First-principles data

Crystal & Symmetry & Case & experiment & Theory & Remark & Result \\
\hline
PdCo2PtIn2 & P3m1 & - & - & DFT (PBEsol) & - & formation enthalpy -0.03 eV/atom \\
KVHFBr2 & Pmmm & - & - & HSE06 hybrid DFT & - & computed band gap Eg 0.00 eV \\
SrSO & Imm2 & - & - & HSE06 hybrid DFT & - & atomic volume 21.2 A^3/atom \\
LiH₃N₃C₃Se₃Cl & R3m & under 2 GPa & - & HSE06+D3 & - & atomic volume 16.4 A^3/atom \\
Ba3RhC3N3 & P63/m & - & - & r2SCAN meta-GGA & - & electron band mass 0.71 m_e \\
Hf₂NbCr₃N₆ & P3m1 & under 5 GPa & - & HSE06 hybrid DFT & - & magnetic moment 0.62 μB per atom \\
Hf₃Ta₅ & P4/mmm & - & - & LAK & - & mean density of states in a window of roughly ±0.2 eV centred on EF 1.327 states/eV per atom \\
HfGa2-type Al₂Ti & - & - & density = 3.512 g/cm³ (X-ray density), a = 3.971 Å (η, HfGa2 type) & DFT (PBEsol) & - & calculated density 3.623 g/cc; average nearest-neighbour interatomic distance 2.715 angstrom; length of lattice vector a 3.936 angstrom; cell parameter along the c axis 24.11 angstrom; ⟨d⟩ from the Al site to its 12 NNs 2.801 angstrom \\
Zn3Hg2S4Se & I-4m2 & - & - & HSE06 hybrid DFT & - & calculated density 5.852 g/cc; average nearest-neighbour interatomic distance 2.434 angstrom; length of lattice vector a 3.984 angstrom; cell parameter along the c axis 28.76 angstrom; ⟨d⟩ from the Zn site to its 4 NNs 2.373 angstrom \\
Si₅GeN₈ & Cc & - & - & DFT (PBEsol) & - & formation enthalpy -1.09 eV/atom \\
RhC₆N₆H₃ & P-31m & - & - & r2SCAN meta-GGA & doubtful & directional harmonic mean hole mass ⟨1/mh*⟩⁻¹ 2.840 m_e \\
ZnNi₉P₂ & P4/mmm & - & - & DFT (PBEsol) & - & computed band gap Eg 0.00 eV \\
Ti₃HfO₈ & Immm & +1.6% strain applied along the [100] axis & - & DFT (PBEsol) & - & computed band gap Eg 1.98 eV \\
HgZn₃SSe₃ & Pm & - & - & r2SCAN meta-GGA & - & directional harmonic mean hole mass ⟨1/mh*⟩⁻¹ 0.288 m_e; median ħω of optical transitions 5.506 eV \\
Ni₅Pd & C2/m & ferromagnetically ordered & - & DFT (PBEsol) & - & mean density of states in a window of roughly ±0.4 eV centred on EF 1.518 states/eV per atom; spin polarization around the Fermi energy -63.82 %; maximum local spin moment 0.666 μB \\
CdSb₂S₄ & R-3m & - & - & HLE16 & - & directional harmonic mean hole mass ⟨1/mh*⟩⁻¹ 1.544 m_e \\
BiInSb₂S₃Te₃ & Pm & - & - & DFT-LDA & - & computed band gap Eg 0.21 eV \\
CuCaO₂ & P2₁/m & under 2 GPa & - & DFT (PBEsol) & - & atomic volume 12.0 A^3/atom \\
GaNaSi & P4/nmm & - & - & DFT-LDA & doubtful & mean density of states in a window of roughly ±0.2 eV centred on EF 0.124 states/eV per atom \\
C₂₆H₁₀F₄S₄ & P2₁/c & - & - & r²SCAN+D3(BJ) & - & frequency of the lowest Γ-point optical mode (negative values denote imaginary frequencies) 20.11 cm^-1 \\
MgRhCuZn & Pmmm & - & - & TPSS & doubtful: it includes the strain energy of another functional's geometry & formation enthalpy -0.31 eV/atom \\
SnSSe & Cmc21 & - & - & MS0 & doubtful: it includes the strain energy of another functional's geometry & total energy with respect to the Pmn21-ordered phase 8.926 meV/atom \\
WMo2S5Te & P3m1 & - & - & HSE06+D3(BJ) & doubtful: it includes the strain energy of another functional's geometry & formation enthalpy -0.86 eV/atom \\
Pd₄Hf₃Si₄ & Immm & - & - & r2SCAN meta-GGA & - & bulk modulus B 181 GPa \\
TiAl3-type Pt₃V & - & - & Pt3V (phase not stated): ordered moment = 1 μB (for V, 1.7 K, atomically ordered) & DFT (PBEsol) & - & mean density of states in a window of roughly ±0.2 eV centred on EF 0.926 states/eV per atom; mean magnitude of the group velocity on the Fermi surface 3.092 10⁵ m/s; spin polarization around the Fermi energy 26.90 %; maximum local spin moment 0.506 μB \\
rock salt RbF & - & +2% strain applied along the [001] axis & unstrained RbF (Fm-3m): volume = 22.43 Å³/atom (diffraction) & PBEsol+D3(BJ) & - & atomic volume 21.4 A^3/atom \\
InOBr & Pmmn & - & - & PET-OMAD-S+D3(BJ) (machine-learned potential) & - & atomic volume 20.3 A^3/atom \\
AlNi & R-3m & - & - & HSE06 hybrid DFT & doubtful: it includes the strain energy of another functional's geometry & total energy with respect to the CsCl structure type 278.9 meV/atom \\
Cd₃PbS₂Se₂ & R3m & - & - & PET-OMat-S (machine-learned potential) & - & formation enthalpy -0.55 eV/atom \\
monoclinic Ga₂Se₃ & - & -1% strain applied along the [001] axis & unstrained Ga2Se3 (Cc): volume = 24.56 Å³/atom (diffraction) & PET-MAD-S 1.6 (machine-learned potential) & - & atomic volume 25.1 A^3/atom \\
Fe3CoMnNi & P4mm & - & - & DFT (PBEsol) & - & calculated density 8.654 g/cc; average nearest-neighbour interatomic distance 2.405 angstrom; length of lattice vector a 2.782 angstrom; cell parameter along the c axis 8.432 angstrom; ⟨d⟩ from the Mn site to its 14 NNs 2.569 angstrom \\
Mg2NiAl & P63/mmc & +1.5% uniaxial strain along [1-100] & - & PET-OMat-S (machine-learned potential) & - & atomic volume 16.9 A^3/atom \\